Calculated properties

Sn3TiO5 [C2/c] by r2SCAN+rVV10 -> cell volume per atom 16.7 Å^3/atom
Fr8Te3 [Pm-3m] by r2SCAN+rVV10 -> cell volume per atom 68.0 Å^3/atom
GeIrO4 [P-421m] by r²SCAN -> cell volume per atom 10.0 Å^3/atom
Ru2MgO8 [P1] by r2SCAN+rVV10 -> cell volume per atom 16.3 Å^3/atom
PdFe6 [P4/nmm] by r²SCAN -> cell volume per atom 12.3 Å^3/atom
MnReGe2 [P21] by r²SCAN -> cell volume per atom 14.7 Å^3/atom
In5W8O20 [P21/c] by r²SCAN -> cell volume per atom 13.3 Å^3/atom
SnCo3Si [P4/nmm] by r²SCAN -> cell volume per atom 13.8 Å^3/atom
TaZrInN4 [P41] by r²SCAN -> cell volume per atom 13.2 Å^3/atom
Ni10Si3O16 [R-3m] by r2SCAN+U -> cell volume per atom 9.4 Å^3/atom
Mg2Cu3SbO6 [P63/mcm] by r2SCAN+U -> cell volume per atom 11.9 Å^3/atom
GaSe [Iba2] by r2SCAN+rVV10 -> cell volume per atom 23.1 Å^3/atom; vs expt.: GaSe (P63/mmc): volume 24.24 Å³/atom (diffraction)
IrLiP2 [P63/mmc] by HSEsol -> cell volume per atom 13.4 Å^3/atom
AlRu4Co3 [Im-3m] by r²SCAN -> cell volume per atom 13.0 Å^3/atom
Ba2MoN2 [I4/m] by r²SCAN -> cell volume per atom 23.4 Å^3/atom
Fe4O5 [Cmcm] by r2SCAN+U -> cell volume per atom 10.0 Å^3/atom; vs expt.: volume 9.94 Å³/atom (diffraction)